First-principles data

r2SCAN+rVV10 gives C14H12N6O6Zn (space group P21/c) a volume of 9 Å³ per atom.

DFT (r2SCAN) predicts that Ag5 La4 Pd2 (space group P2/m) has a volume of 25 Å³ per atom.

r2SCAN+rVV10 gives K2Se5 (space group C2/m) a volume of 28 Å³ per atom.

DFT (r2SCAN) predicts that ordered LaGa₁.₅Al₂.₅ (space group Ibam) has a volume of 21 Å³ per atom.

r2SCAN+rVV10 gives Ho1 Li2 Sm1 Te4 (space group P2/m) a volume of 29 Å³ per atom.

r2SCAN+rVV10 predicts that C26H34Br2N2 (space group P-1) has a volume of 9 Å³ per atom.

DFT (r2SCAN) predicts that La3 S8 Y4 (space group C2/m) has a volume of 25 Å³ per atom.

r2SCAN+U+rVV10 predicts that Cl4 Fe1 H4 N1 (space group I4₁/a) has a volume of 18 Å³ per atom.

r2SCAN+rVV10 predicts that As1 Te2 (space group C2/m) has a volume of 29 Å³ per atom.

r2SCAN+rVV10 predicts that Ga2 I3 Na1 (space group I4/mmm) has a volume of 34 Å³ per atom.

DFT (r2SCAN) predicts that In1 La2 Pt2 (space group Cmmm) has a volume of 26 Å³ per atom.

DFT (r2SCAN) gives Ca2 O8 Pt3 (space group C2/m) a volume of 13 Å³ per atom. As measured, Ca2 O8 Pt3 (R-3m) has a volume of 13.13 Å³/atom (diffraction).

DFT (r2SCAN) gives La6 N1 Ni2 (space group P2₁/c) a volume of 27 Å³ per atom.

DFT (r2SCAN) gives Ca2 Cu2 Ni1 (space group Immm) a volume of 19 Å³ per atom.

r2SCAN+rVV10 gives Br3 Sc1 Y1 (space group C2/m) a volume of 28 Å³ per atom.

DFT (r2SCAN) gives Ga2 Pt1 Ti3 (space group P4/mmm) a volume of 16 Å³ per atom.